WPCl [P-6m2, #187], at p = 1 GPa by r2SCAN+rVV10 => volume per atom 17.3 Å3/atom
NdIr3B2 [P6/mmm, #191], +2.4% uniaxial strain parallel to [11-20] by PBEsol => volume per atom 13.4 Å3/atom
BaSrTi2O6 [Fm-3m, #225] by PET-OMat-S (machine-learned potential) => volume per atom 12.7 Å3/atom
Zr7P4O8 [P-1, #2] by mBJ => theoretical electronic band gap 1.12 eV
TiSn2S4Se2 [P3m1, #156], under +6.75% shear between [1-100] and [0001] by r2SCAN+D3(BJ) => mean nearest-neighbor separation 2.540 Å, shortest bond length from Ti to its first coordination sphere 2.446 Å, first-shell Ti bond distance (max.) 2.600 Å
BaFCl [P4/nmm, #129] by SevenNet-l3i5 (machine-learned potential) => c44 15.03 GPa, Poisson's ratio (Voigt–Reuss–Hill average) 0.318, polycrystalline longitudinal sound velocity 3.667 km/s, shear sound speed (polycrystalline) 1.896 km/s, Debye characteristic temperature from elastic data 218.1 K [experiment: C44 20.4 GPa (sound velocities)]
Lu2GaAlO6 [Cm, #8] by SevenNet-0+D3(BJ) (machine-learned potential) => G_H 59.01 GPa, Hill-averaged Young's modulus 157.0 GPa, Poisson's ratio (Voigt–Reuss–Hill average) 0.330, polycrystalline longitudinal sound velocity 5.569 km/s, shear sound speed (polycrystalline) 2.803 km/s, Debye characteristic temperature from elastic data 408.8 K
ordered Ge0.5Si0.5O2 [Cc, #9], biaxial ε_∥ = -0.8%, (001) plane by revPBE => E_strain 0.489 meV per atom, half-trace of the in-plane stress tensor (compression negative) -0.614 GPa
Ge2Ga2Te5 [P-3m1, #164] by LDA => volume per atom 25.1 Å3/atom
Hf2Ta3C5 [R-3m, #166] by revTPSS => mean density of states in a window of roughly ±0.2 eV centred on E_F 0.250 states/eV per atom
W2O3Te3 [Cmm2, #35] by PET-MAD-S 1.6 (machine-learned potential) (remark: doubtful: it relaxed to a cell whose proportions differ from the given one's by over 8%) => volume per atom 32.4 Å3/atom
ordered Ta0.5Nb0.5Co2 [R-3m, #166], biaxial ε_∥ = +4.5%, (0001) plane by MACE-MPA-0 (machine-learned potential) => E_strain 49.55 meV per atom, half-trace of the in-plane stress tensor (compression negative) 13.22 GPa
TiReS2Se2 [P-6m2, #187] by r2SCAN (remark: doubtful: it includes the strain energy of another functional's geometry) => enthalpy of formation -0.73 eV per atom
Bi5SbSeTe8, atomically thin sheet, isotropic in-plane strain of -2% by r2SCAN => E_vac − E_CBM 4.17 eV
InNbO2Te2 [P21, #4], +2% uniaxial strain parallel to [001] by PBEsol => theoretical electronic band gap 0.37 eV
InGaAl2N4 [P3m1, #156] by PBEsol => orientationally averaged effective hole mass (harmonic average) 0.625 m0
WMo2N3 [Cmc21] by PET-OMAD-S (machine-learned potential) (remark: without LO-TO splitting) => highest Γ-point phonon frequency 629 cm^-1
CdZnS2 [P-4m2] by PBE => static dielectric constant ε_0 10.0
Nb3WO8 [Cmmm, #65] by r2SCAN => cell parameter a 6.989 Å, unit cell dimension b 7.026 Å, lattice parameter c 5.692 Å, density ρ 7.017 g cm⁻³, mean nearest-neighbor separation 1.994 Å, shortest bond length from O to its first coordination sphere 1.924 Å
HfCo5NiGe6 [Cmm2], +2.25% uniaxial strain along [100] by SevenNet-l3i5 (machine-learned potential) => volume per atom 13.4 Å3/atom
MnFeCo2 [P4mm, #99], -0.5% uniaxial strain parallel to [100] by WC (remark: doubtful) => theoretical electronic band gap 0.00 eV
SnWO5 [Cc, #9], -3% uniaxial strain parallel to [010] by r2SCAN (remark: doubtful) => effective mass of electrons 1.36 m0
PtPd2NiSi4 [Pm, #6], biaxial ε_∥ = +1.5%, (001) plane by PBE => mean density of states in a window of roughly ±0.2 eV centred on E_F 0.282 states/eV per atom, E_strain 4.147 meV per atom, half-trace of the in-plane stress tensor (compression negative) 3.112 GPa
CeMoSi [P4/nmm] by r2SCAN+rVV10 => mean density of states in a window of roughly ±0.2 eV centred on E_F 1.899 states/eV per atom
cubic ZrN by rVV10 => volume per atom 12.4 Å3/atom [experiment: volume 11.99 Å³/atom (diffraction)]
cubic perovskite CaMnO3, at p = 2.5 GPa by LDA+U => net magnetic moment μ 0.00 μB/atom
GeSiN2O [Cm, #8], under biaxial strain of -2.25% in the (100) plane, other dimensions fixed by LDA => orientationally averaged effective hole mass (harmonic average) 1.837 m0
Ag3Cu2NiSn2 [R3m, #160], at p = 8 GPa by PBEsol => volumetric change -5.774 %
orthorhombic tridymite (SiO2) [C2221, #20] by PBEsol => volume per atom 15.4 Å3/atom [experiment: volume 15.08 Å³/atom (diffraction)]
ordered Zr0.4Ti0.6N [I4/mmm, #139], biaxial ε_∥ = +1.5%, (001) plane by PBE => volume per atom 11.1 Å3/atom
InGaAl2O6 [R3, #146], biaxial ε_∥ = -0.5%, (0001) plane by PBE => theoretical electronic band gap 2.93 eV
ZrSi2N4 [R3m, #160] by PBEsol (remark: doubtful) => lattice parameter c 15.34 Å, shortest bond length from N to its first coordination sphere 1.701 Å